Calculated properties

half-Heusler MgCuSb; PET-OMAD-S (machine-learned potential); mean atomic volume 19.5 Å³ per atom [observed: volume = 19.55 Å³/atom (diffraction)]
LaScC (Pmmn, orthorhombic); r²SCAN; mean atomic volume 23.3 Å³ per atom
Rb2In2As2O (C2/m, monoclinic); RS-DDH; theoretical band-gap energy 1.66 eV
Cs4PI (R-3m, rhombohedral); PET-OMat-S (machine-learned potential); bulk elastic modulus 6 GPa